When Hg2MgZn3S6 in Cm (+6.75% shear strain between [001] and [010]) is calculated with B3LYP, the calculated lowest direct band-gap energy E_dir is 2.042 eV.

Measurements on MoB2 (P6/mmm) find a volume of 8.27 Å³/atom (diffraction). When beta-MoB2 in R-3m is calculated with DFT-HSE06, the cell volume per atom is 9 Å^3/atom.

When ZrAgSn in I4mm is calculated with DFT-PBEsol, the cell volume per atom is 20 Å^3/atom.

When CuInPbTe3Se in P1 is calculated with DFT-HSE06, the cell volume per atom is 33 Å^3/atom.

When CsAuHgTe2 in Cmme is calculated with DFT-PBEsol, the bulk modulus B is 16 GPa.

When Al4AsSbBi2 in P2/m (P = 0.5 GPa) is calculated with DFT-r2SCAN, the cell volume per atom is 23 Å^3/atom.

When MgTiRhTl in F-43m is calculated with DFT-r2SCAN (remark: without LO-TO splitting), the top zone-centre optical mode is 297 cm^-1.

When Hf2TaNbSiGe in C2/c is calculated with DFT-r2SCAN, the average DOS within approximately ±0.4 eV of the Fermi level is 0.446 states/eV per atom, the highest phonon frequency at q = 0 for the cell used in the calculation is 360.9 cm^-1 and the energy relative to the composition-weighted average of Hf2TaNbGe2 and Hf2TaNbSi2 in their Immm forms is 0.304 meV/atom.

We ran DFT-PBEsol on Y2LuAlO in P4/mmm (at 5 GPa) (remark: without LO-TO splitting) and found that its top zone-centre optical mode is 480 cm^-1.

We ran DFT-r2SCAN on Mg2CdZnTe4 in Cm and found that its unit-cell edge length a is 16.78 angstrom, its lattice parameter b is 4.520 angstrom, its lattice parameter c is 7.830 angstrom, its mass per unit volume is 4.659 g/cm3, its mean distance to the closest neighbouring atom is 2.731 angstrom and its conventional-cell β is 117.8 deg.

We ran MACE-MPA-0 (machine-learned potential) on RbKAuAs in Amm2 and found that its lowest q = 0 optical phonon frequency ν_opt (minus sign if imaginary) is 35.24 cm^-1.

In experiments on SiO2 (phase not stated), the band gap is 9.0 eV (indirect). When orthorhombic tridymite (SiO2) in C2221 is calculated with DFT-HSE06, the calculated band gap is 7.4 eV.